With GLLB-SC, we obtain for 2H epsilon-gallium selenide a hole eff. mass (directional harmonic avg.) of 0.264 m0. Experimentally, it has a hole mass of 1.1 m_e (epsilon (AB stacking), in the basal plane, 85 K, ARPES).
With DFT (PBEsol), we obtain for Na₄SiGeO₆ (Cm, No. 8) a mean interatomic distance between silicon and its 4 nearest neighbouring atoms of 1.654 Å and a mean interatomic distance between germanium and its 4 nearest neighbouring atoms of 1.771 Å.
With DFT (PBE), we obtain for yttrium scandium indium nitride (YScIn₂N₄) (Pmm2, No. 25) a ΔE_f of -0.73 eV atom⁻¹.
With PBE0+D3(BJ), we obtain for a (001)-oriented surface of zinc metastannate (C2/m, No. 12) (22.9 Å thick film) a calculated direct band gap of 3.877 eV. Measurements on bulk ZnSnO3 (R-3) find an optical gap of 3.7 eV (at an unstated temperature, by optical absorption).
With DFT (PBE), we obtain for half-Heusler TiPtGe (F-43m) a calculated band-gap energy of 0.97 eV.
Calculations on P_S (next to 1 Hg and 3 Zn) in cadmium mercury zinc sulfide (CdHgZn₂S₄) (R3m, No. 160) (dopant: P, 6.25%) with DFT-LDA (remark: doubtful) yield a net magnetic moment of the simulation cell (spin only) of 0.310 Bohr magnetons and a maximum site-projected spin moment of 0.065 Bohr magnetons.
With PW91, we obtain for a (010) film of ZrSiN₂F₂ (~7 Å thick, indexed on the ordered crystal's axes, outermost F replaced by Cl) an EA of 3.16 eV.
With PET-OMat-S (machine-learned potential), we obtain for a (100)-oriented surface of Mn₂SiGe (P2₁, No. 4) (13.7 Å thick film) a surface energy per unit area of 1.44 J m-2.
Calculations on Mg_Ca in calcium nickel hydride (CaNiH₃) (Pm-3m, No. 221) (1 in every 8 substituted) with DFT (PBEsol) (remark: doubtful) yield a density of states within about 0.4 eV of the Fermi energy of 0.175 states/eV per atom.
With WC, we obtain for a sheet of NbSSe (R3m, No. 160) (layer count 3) a density of states within about 0.2 eV of the Fermi energy of 0.889 states/eV per atom.
Calculations on neutral V_K in antifluorite potassium hexabromoosmate (36-atom supercell, referenced to the pure elements) with r2SCAN+rVV10 (remark: doubtful: it includes the strain energy of another functional's geometry) yield an E_form of 3.97 eV.
With DFT-LDA, we obtain for HfSn4S10 (C2/m) a hole eff. mass (directional harmonic avg.) of 0.457 m0.
With DFT (PBEsol), we obtain for a (010)-oriented surface of TaPtAl₂ intermetallic (Pmc2₁, No. 26) (11.3 Å thick film) a density of states within about 0.2 eV of the Fermi energy of 0.777 states/eV per atom.
Calculations on InSbSe₃ (R3m, No. 160) with rVV10 yield a volume of 27.5 Å3/atom.
With DFT (PBEsol), we obtain for a (100)-oriented surface of AuCu₂Sn intermetallic (Ama2, No. 40) (4.3 Å thick film) a surface energy per unit area of 1.01 J m-2.
Calculations on a neutral O vacancy (next to 3 Ga) in In2AlGaO6 (P-6m2) (30-atom cell) with DFT (PBEsol) yield an avg. 1NN radial relaxation around the defect (+ outward, − inward) of -0.102 Å and a largest atomic shift in the host crystal of 0.103 Å.
Calculations on As_Si (site 2 of 2) in Ge₃Si (P3m1, No. 156) (1 in every 8 substituted) with DFT (PBEsol) yield a ΔE_sub of 0.27 eV.
With DFT-LDA, we obtain for a (10-10)-oriented surface of BaCu intermetallic (P6₃/mmc, No. 194) (7.8 Å thick film) a density of states within about 0.2 eV of the Fermi energy of 0.686 states/eV per atom.
Calculations on Sb substituting for Se (site 1 of 3) in W2SSe3 (Pmn21) (16.7% Sb) with DFT-LDA yield a calculated width of the largest electronic gap close to E_F of 0.436 eV and a calculated occupied-unoccupied gap of 0.000 eV.
With DFT (PBEsol), we obtain for the (100) surface of MgTe3 (P-421m) (11.7 Å film) (remark: doubtful: the cells may differ in a second way, such as a distortion that only some of them made, so their differences needn't come from the stated change) a calculated band-gap energy of 0.85 eV.
With DFT (PBEsol), we obtain for a (010)-oriented surface of sodium silver cobalt oxide (NaAgCo₂O₄) (C2/m, No. 12) (4.3 Å thick film) a surface energy per unit area of 1.40 J m-2.
Calculations on neutral V_Ga in indium gallium oxide (InGaO₃) (R3c, No. 161) (supercell size: 40 atoms) with DFT (PBE) yield an avg. 1NN radial relaxation around the defect (+ outward, − inward) of 0.221 Å and a largest atomic shift in the host crystal of 0.282 Å.
With DFT (PBEsol), we obtain for neutral Cr_Hf (next to 3 C and 3 N) in Hf₂CrCN₂ (P3m1, No. 156) (supercell size: 24 atoms) (remark: doubtful) a density of states within about 0.4 eV of the Fermi energy of 0.316 states/eV per atom, a spin polarization near the Fermi level of -23.91 %, a net magnetic moment of the simulation cell (spin only) of 6.011 Bohr magnetons and a maximum site-projected spin moment of 2.038 Bohr magnetons.
Calculations on a sheet of indium gallium selenide (InGaSe₂) (R3m, No. 160) (layer count 2) with PBE0@PBE yield a calculated direct band gap of 2.359 eV.
Calculations on bcc niobium with SevenNet-l3i5 (machine-learned potential) yield a volume of 18.3 Å3/atom. In the lab, it shows a volume of 17.98 Å³/atom (diffraction).
Calculations on Hg_Ga (site 3 of 3) in gallium aluminum oxide (Ga₃AlO₆) (R3, No. 146) (1 in every 12 substituted) with DFT-LDA yield a net magnetic moment of the simulation cell (spin only) of 1 Bohr magnetons and a maximum site-projected spin moment of 0.138 Bohr magnetons.
Calculations on Y2ScNbO7 (Cm) with DFT (PBE) yield a hole eff. mass (directional harmonic avg.) of 2.622 m0, a G_VRH of 34.80 GPa, a VRH-averaged elastic modulus E of 94.36 GPa, a ν_H of 0.356 and a polycrystalline longitudinal sound velocity of 6.220 km s⁻¹.
With r2SCAN+D3(BJ), we obtain for a (100)-oriented surface of perovskite lanthanum scandate (8.6 Å thick film) an EA of 1.86 eV.
With DFT (PBEsol), we obtain for titanium ruthenium oxide (TiRuO₄) (P-42₁m, No. 113) a ΔE_f of -2.08 eV atom⁻¹.
With r2SCAN meta-GGA, we obtain for Br_S in wurtzite zinc sulfide (P6₃mc, No. 186) (-0.5% equibiaxial strain parallel to (0001), Br doping level 25%) (remark: doubtful) a net magnetic moment of the simulation cell (spin only) of 0.246 Bohr magnetons and a maximum site-projected spin moment of 0.051 Bohr magnetons.
Calculations on PtPdSi2 (Pmn21) with MACE-MPA-0 (machine-learned potential) yield a volume of 15.0 Å3/atom.
With DFT-LDA, we obtain for a sheet of α-germanium selenide (Pnma, No. 62) (layer count 2) an EA of 3.71 eV. When GeSe (Pnma) is measured, the electron affinity is 4.27 eV (ionisation energy less the band gap).